Calculated properties

Q: What does DFT-HSE06 give for NbInO₃ in R3m?
A: The calculated band gap is 1.31 eV.

Q: What does r2SCAN+U give for VMnCoO₅ in C2/c (remark: the magnetic order is undecided)?
A: The net moment is 0.88 μB/atom.

Q: What does r2SCAN with spin-orbit coupling give for SnAlSrH in P3m1?
A: The share of the conduction edge's spins on one axis in r2SCAN is 86 %, the overall share of the conduction edge's spins on one axis in r2SCAN is 48 % and the valley splitting of the valence edge in r2SCAN is 0.000 meV.

Task: estimate the DFT-PBEsol result for PaRbSe₃ in R3̄m.
Answer: density 5.36 g/cm³

Q: What does DFT-PBE give for TbK₃F₆ in P2₁/c?
A: The volume is 19.7 Å³/atom.

Task: estimate the DFT-r2SCAN result for CuAu-ordered CuAlSe2 in P-4m2.
Answer: volume 21.6 Å³/atom
When CuAlSe2 (I-42d) is measured, the volume is 21.54 Å³/atom (diffraction).

Q: What does DFT-r2SCAN give for Co₂ReWB₂ in Pmn2₁?
A: The energy of formation is -0.31 eV/atom.

Task: estimate the r2SCAN+U result for FeCoLiF₆ in P321.
Answer: density 4.08 g/cm³ and energy above competing phases -8 meV/atom

Task: estimate the DFT-PBE result for Na₂OHI in P1̄.
Answer: volume 26.9 Å³/atom

Task: estimate the DFT-r2SCAN result for double perovskite ReFeMn₂O₆.
Answer: volume 10.4 Å³/atom

Q: What does DFT-r2SCAN give for MoFeMn₂O₆ in R3?
A: The net moment is 0.40 μB/atom.

Q: What does DFT-r2SCAN give for LuCoH4 in Cmcm?
A: The calculated band gap is 0.41 eV.

Q: What does r2SCAN+U give for V₂CsO₅ in P4/n?
A: The density is 3.44 g/cm³.
Measurements on V2CsO5 (monoclinic, P21/c) find a density of 3.87 g/cm³.

Task: estimate the a test of r2SCAN+U's magnetic order (no splitting calculated) result for Fe₂SiO₄F in P1̄.
Answer: mean altermagnetic splitting in HSE06 0.000 eV

Task: estimate the r2SCAN+rVV10 result for Fe₂KS₂ in I4/mmm.
Answer: density 3.78 g/cm³, energy above competing phases 19 meV/atom and cohesive energy 4.21 eV/atom

Q: What does r2SCANh give for TiO₂ (titanium dioxide) in Pnma?
A: The volume is 16.2 Å³/atom.
In experiments on TiO2 (P42/mnm), the volume is 10.41 Å³/atom (diffraction).

Q: What does r2SCAN+U give for LiNiFeO3 in C2?
A: The energy of formation is -1.70 eV/atom.

Q: What does DFT-r2SCAN give for α-lithium antimonide?
A: The net moment is 0.00 μB/atom.

Q: What does r2SCAN+U give for MoAg₂KF₆ in R3̄?
A: The volume is 16.4 Å³/atom.

Task: estimate the DFT-r2SCAN result for Zr₂MgN₂Se₂ in R3̄m.
Answer: density 5.61 g/cm³, energy above competing phases 22 meV/atom and cohesive energy 5.71 eV/atom

Q: What does DFT-PBE give for Ti₉O in Cm?
A: The volume is 16.0 Å³/atom.

Task: estimate the DFT-HSE06 result for Fe2P-type barium iodide.
Answer: calculated band gap 3.96 eV

Q: What does DFT-r2SCAN give for V2CN in P63/mmc?
A: The largest atomic moment is 0.21 μB, the magnetisation is 0.00 T, the size of the spin polarisation at Fermi level is 0.0 % and the lead of parallel spins over the best other order is 0.0 meV per magnetic atom.

Task: estimate the DFT-r2SCAN result for CuS₂ (copper disulfide) in P4₂/mnm.
Answer: density 3.46 g/cm³, energy above competing phases 77 meV/atom and cohesive energy 3.38 eV/atom
Measurements on CuS2 (pyrite type, Pa-3) find a density of 4.24 g/cm³.

Task: estimate the DFT-PBE result for CoMn₂ in I4/mmm.
Answer: energy of formation -0.01 eV/atom

Task: estimate the DFT-r2SCAN result for BePtNb in Pnma.
Answer: energy of formation -0.67 eV/atom

Task: estimate the r2SCAN+D4 result for WO3 in P21/c.
Answer: volume 13.0 Å³/atom
As measured, WO3 (P4/nmm) has a volume of 13.83 Å³/atom (diffraction).

Q: What does DFT-r2SCAN give for NiCaGe in Pnma?
A: The density is 5.33 g/cm³, the energy above competing phases is 47 meV/atom, the cohesive energy is 4.08 eV/atom and the states at Fermi level is 0.63 per eV per atom.

Task: estimate the r2SCAN+rVV10 result for BeInI4 in P222.
Answer: energy of formation -0.57 eV/atom

Q: What does DFT-PBE give for SnTi₂ in I4/mmm?
A: The density is 6.14 g/cm³, the energy above competing phases is 58 meV/atom, the cohesive energy is 4.85 eV/atom and the states at Fermi level is 0.89 per eV per atom.

Q: What does r2SCAN+rVV10 give for HfIn₂I₆ in P2₁/c?
A: The net moment is 0.00 μB/atom.

Task: estimate the DFT-r2SCAN result for Ni₇Li in Fm3̄m.
Answer: net moment 0.56 μB/atom